DFT results

LAK gives a (11-20) slab of KBiS2 (potassium bismuth sulfide) (R-3m, rhombohedral) (8.2 Å film) a calculated band gap of 2.43 eV. As measured, bulk KBiS2 (R-3m) has a band gap of 1.55 eV (powder, diffuse reflectance).

HSE06@PBE gives a (010) slab of Ta2O5 (tantalum pentoxide) (Cmmm, orthorhombic) (19.7 Å film) a calculated band gap of 2.84 eV. In the lab, Ta2O5 (phase not stated) shows a band gap of 4.0 eV (n-type).